Simulation summary

With r2SCAN, we obtain for Sr2ZrNbO6 (No. 123) an average DOS within approximately ±0.2 eV of the Fermi level of 0.207 states/eV per atom.
Calculations on c-boron phosphide with LDA+SOC yield a computed minimum direct band gap of 3.352 eV. Experimentally, BP (F-43m) has a smallest direct gap of 4.25 eV (film, photo- and electroreflectance).